monoclinic Cu2SiS3 (space group Cc), +1.2% uniaxial strain along [001] by PET-MAD-S 1.6 (machine-learned potential) → strain energy per atom 0.786 meV per atom, uniaxial stress (tension positive) 1.190 GPa
Hf$_{2}$ZrS$_{2}$Se$_{4}$ (space group C2/m), biaxially strained by -3% in the (001) plane by rVV10 → strain energy per atom 11.60 meV per atom, half-trace of the in-plane stress tensor (compression negative) -2.667 GPa
cubic spinel germanium(IV) nitride, [111] axis strained uniaxially by +3% by r2SCAN meta-GGA → minimum optical phonon frequency ω$_{min}$ at the Γ point (imaginary modes negative) 145.0 1/cm, ε$_{∞}$ (isotropic average) 6.527, zero-frequency electronic refractive index (directional average) 2.555, birefringence (n$_{e}$ − n$_{o}$) 0.064 [measured: unstrained Ge3N4 (Fd-3m): refractive index 2.4 (Brillouin scattering combined with laser ultrasonics)]
MgCd2ZnSe4 (space group R3m) by DFT (PBEsol) (remark: doubtful) → total (electronic + ionic) dielectric constant 10
BaAgSn3 (space group I4mm) by vdW-DF (remark: without LO-TO splitting) → ω$_{max}$(Γ) 145 1/cm
scheelite-type yttrium orthovanadate by r2SCAN meta-GGA → atomic volume 12 Å³/atom [measured: YVO4 (I41/amd): volume 13.28 Å³/atom (diffraction)]
Lu$_{2}$B$_{3}$C (space group Imm2) by PET-OMAD-S (machine-learned potential) → bulk elastic modulus 144 GPa
Pt$_{2}$Co$_{5}$NiGe$_{4}$ (space group Fmm2) by DFT (PBEsol) → calculated band-gap energy 0.0 eV
Ni$_{2}$SnSb (space group P$\bar{6}$m2) by MACE-MPA-0 (machine-learned potential) → bulk elastic modulus 105 GPa
Be$_{3}$Cd$_{3}$SeTe$_{5}$ (space group P3m1) by HSE06 hybrid DFT → calculated band-gap energy 1.6 eV
ScTeH (space group P$\bar{6}$m2) by DFT (PBEsol) → atomic volume 16 Å³/atom
Rh$_{3}$In (space group I4/mmm) by DFT (PBEsol) → formation energy per atom -0.2 eV per atom